{"formula": "La2RhAu3Sn4", "sg": "P-4m2", "xc": "r2SCAN", "states at the Fermi level [per eV per atom]": 0.51}
{"formula": "Cs2KVF6", "sg": "R-3m", "lab value": "Cs2KVF6 (Fm-3m): volume = 18.51 Å³/atom (diffraction)", "xc": "r2SCAN+U", "volume [Å³ per atom]": 18}
{"formula": "alpha-ZrNCl", "sg": "Pmmn", "xc": "r2SCAN+rVV10", "hole mass (along a) [m_e]": 0.38, "hole mass (along b) [m_e]": 0.77, "hole mass (along c) [m_e]": 46}
{"formula": "IrP3O9", "sg": "Cc", "xc": "r2SCAN", "electron mass (normal to the bc plane) [m_e]": 3.8, "electron mass (along b) [m_e]": 5.3, "electron mass (along c) [m_e]": 11}
{"formula": "Ba2GeSbAs", "sg": "P21/m", "xc": "r2SCAN+rVV10", "shear modulus [GPa]": 7.5, "Young's modulus [GPa]": 20.5, "Poisson ratio": 0.37, "density [g/cm³]": 5.08, "hydrostatic bulk modulus [GPa]": 23.0, "universal anisotropy index": 3.9}
{"formula": "PdRhSe4", "sg": "P2/m", "xc": "r2SCAN+rVV10", "elastic constant (C44) [GPa]": 36.7, "elastic constant (C55) [GPa]": 12.7, "elastic constant (C66) [GPa]": 26.0, "elastic constant (C15) [GPa]": 1.7, "elastic constant (C25) [GPa]": -1.9, "elastic constant (C35) [GPa]": 15.0}
{"formula": "Hf2Fe2Ge2C", "sg": "C2/m", "xc": "r2SCAN", "nearest neighbours (Fe–C) [Å]": 1.87, "nearest neighbours (Fe–Ge) [Å]": 2.38, "nearest neighbours (Hf–C) [Å]": 2.38}
{"formula": "Tl3FeO6", "sg": "Cmc21", "xc": "HSE06", "calculated least direct gap [eV]": 0.59}
{"formula": "BaSrCa2Au", "sg": "P4/mmm", "xc": "r2SCAN", "interband ε2 (0.5 eV)": 54, "interband ε2 (0.75 eV)": 40, "interband ε2 (1 eV)": 26, "interband ε2 (1.25 eV)": 19, "interband ε2 (1.5 eV)": 13, "interband ε2 (2 eV)": 5.8}
{"formula": "Sc2Zr3Ni2", "sg": "C2/m", "xc": "r2SCAN", "resistivity times mean free path along worst axis [×10⁻¹⁶ Ω m²]": 26.9}
{"formula": "RuRh6Pd", "sg": "P4/mmm", "xc": "r2SCAN", "plasma frequency [eV]": 7.05, "rms Fermi velocity [×10⁵ m/s]": 4.93, "resistivity times mean free path [×10⁻¹⁶ Ω m²]": 5.15, "lowest plasma frequency [eV]": 6.10, "highest plasma frequency [eV]": 7.48, "resistivity times mean free path along best axis [×10⁻¹⁶ Ω m²]": 4.57}
{"formula": "CeMg2Ni9", "sg": "R-3m", "xc": "r2SCAN", "mean Bader charge (Ce) [e]": 1.43, "mean Bader charge (Mg) [e]": 1.59, "mean Bader charge (Ni) [e]": -0.51}